According to RPBE, a 2D sheet of hexagonal ZrSSe (space group P6₃mc, hexagonal) (layer count 2) (remark: doubtful) has a valence band maximum below the vacuum level of 6.17 eV.

According to GGA-PBE, a P_S center in rhombohedral calcium sulphide (space group R-3m, rhombohedral) ((111)-oriented, in-plane biaxial strain of +1.2%, 1 of 16 sites doped) has a net spin magnetization integrated over the cell of 0.996 μ_B and a largest on-site spin moment of 0.291 μ_B.

At the PBE+D3(BJ) level, tetragonal bismuth oxytelluride(101) surface (space group I4/mmm, tetragonal) (11.3 Å thick) shows an electron affinity (EA) of 3.49 eV.

At the GGA-PBE level, a 2D sheet of orthorhombic SnGeSe₂ (space group Pmc2₁, orthorhombic) (1L nanosheet) (remark: doubtful) shows an electron affinity (EA) of 3.73 eV.

At the r2SCAN meta-GGA level, trigonal AlBN₂(11-20) surface (space group P3m1, trigonal) (5.7 Å thick) shows a surface formation energy of 0.75 J m⁻².

At the mBJ level, rhombohedral Ga₂InAlO₆ (space group R3, rhombohedral) shows a CBM effective mass of 0.34 mₑ.

According to PBE+D3(BJ), Na3AgF4 (space group Pm-3m) has a CBM effective mass of 0.50 mₑ.

At the GGA-PBE level, the (10-10) surface of MgIn5 (space group P-62m) (15.1 Å film) shows a work function φ of 3.86 eV.

According to GFN1-xTB (tight binding), a Vac_Si× center (site 3 of 5) in rhombohedral Ge₇Si₅ (space group R3, rhombohedral) (supercell size: 24 atoms) has a computed E_gap (HOMO-LUMO) of 0.000 eV.

At the DFT-LDA level, an Al_Sn center (4-fold site) in trigonal SnCSi (space group P3m1, trigonal) (substituted fraction x = 1/8) (remark: doubtful: it includes the strain energy of another functional's geometry) shows a substitution energy E_sub of -1.40 eV.

According to PBE+D3, monoclinic GeSiO₄ (space group P2₁/c, monoclinic) has a computed band-gap energy of 2.70 eV.

According to GGA-PBE, triclinic Au₂Sc₄LiNaO₈ (space group P-1, triclinic) (remark: doubtful) has a harmonic average of the effective mass of holes over crystal directions of 0.679 mₑ.

At the HSE06@PBE level, rhombohedral Cd₂SSe(11-20) surface (space group R3m, rhombohedral) (4.2 Å thick) shows a computed band-gap energy of 2.84 eV.

According to PET-OMat-S (machine-learned potential), orthorhombic IrNbSi(001) surface (space group Pnma, orthorhombic) (14.5 Å thick) has a surface formation energy of 2.63 J m⁻².

According to RPBE+D3, a sheet of Sb2Te3 (space group R-3m) (2 layers) has an electron affinity (EA) of 4.13 eV.

At the BLYP+D3(BJ) level, a Sb_Ge center (site 1 of 2) in orthorhombic SnGe₂SiO₈ (space group Imm2, orthorhombic) (substituted fraction x = 1/6) (remark: doubtful: it includes the strain energy of another functional's geometry) shows a substitution energy E_sub of 2.05 eV.

According to EAM (force field), orthorhombic Ag₅Mg₂ (space group Immm, orthorhombic) (remark: doubtful: it relaxed to a cell whose proportions differ from the given one's by over 8%) has a Voigt–Reuss–Hill shear modulus of 20.65 GPa, a Young's modulus (Voigt–Reuss–Hill average) of 56.12 GPa and a Poisson's ratio (Voigt–Reuss–Hill average) of 0.359.

At the GGA-PBE level, orthorhombic CoFe₂(010) surface (space group Fmmm, orthorhombic) (10.1 Å thick) shows a mean distance to the closest neighbouring atom of 2.429 angstrom, a film thickness (nucleus to nucleus) of 8.108 angstrom and a shortest nearest-neighbor distance of 2.376 angstrom.

At the GGA-PBEsol level, monoclinic Al₃Ga₂P₃As₂ (space group Cm, monoclinic) shows a computed largest E_g near the Fermi energy of 1.324 eV and a computed E_gap (HOMO-LUMO) of 1.324 eV.

At the r2SCAN meta-GGA level, rhombohedral InGa₅N₆ (space group R3, rhombohedral) shows a computed largest E_g near the Fermi energy of 1.748 eV and a computed E_gap (HOMO-LUMO) of 1.748 eV.

According to r2SCANh, cubic SrTiO3 (space group Pm-3m) has a computed largest E_g near the Fermi energy of 2.980 eV and a computed E_gap (HOMO-LUMO) of 2.980 eV. Experimentally, it has a band gap of 3.2 eV (bulk).

At the r2SCAN meta-GGA level, a neutral H interstitial in Ta3TiSi8 (space group C222) (24-atom cell, from the pure elements) shows a formation energy of 1.06 eV.

According to revPBE, the (010) surface of WMo (space group Cmmm) (8.9 Å film) has a work function φ of 4.76 eV.

According to GGA-PBE, Pt substituting for Ru in C15 LaRu2 (space group Fd-3m) (1 in 16) has a unit-cell parameter a of 7.725 angstrom, a mean dopant–neighbour distance over the 6 closest atoms of 2.783 angstrom and a lattice volume change on a per-atom basis of 0.388 %.

According to optB86b-vdW, SC16 gallium(III) arsenide has a computed E_gap (HOMO-LUMO) of 0.000 eV.

At the PET-OMAD-S+D3(BJ) (machine-learned potential) level, a 2D sheet of 2H-WSSe (1L nanosheet) shows a formation energy per atom of -0.63 eV/atom.

At the GGA-PBEsol level, tetragonal AlLiSi (space group P4/nmm, tetragonal) shows a N(E) within ~0.2 eV of E_F of 0.173 states/eV per atom.

According to MACE-MPA-0 (machine-learned potential), orthorhombic Zn₃TeO₂ (space group Cmc2₁, orthorhombic) has a bulk modulus B_0 of 82 GPa.

At the GGA-PBEsol level, substitutional vanadium on the Nb site in tetragonal Co₃Nb₂Ta (space group P4/mmm, tetragonal) (substituted fraction x = 1/8) shows a N(E) within ~0.4 eV of E_F of 1.191 states/eV per atom, a spin polarisation of the electronic states near the Fermi level of -4.12 %, a net spin magnetization integrated over the cell of 19.41 μ_B and a largest on-site spin moment of 1.331 μ_B.

At the DFT-LDA level, a 2D sheet of rhombohedral GeBi₂Te₄ (space group R-3m, rhombohedral) (1L nanosheet) shows an electron affinity (EA) of 4.30 eV.

According to GGA-PBEsol, monoclinic GaInScYN₄ (space group P2/m, monoclinic) (remark: doubtful: it includes the strain energy of another functional's geometry) has a formation energy per atom of -0.89 eV/atom.

According to DFT-LDA, rocksalt tin(II) sulfide has an average volume per atom of 22.9 A^3/atom. In the lab, it shows a volume of 24.39 Å³/atom (diffraction).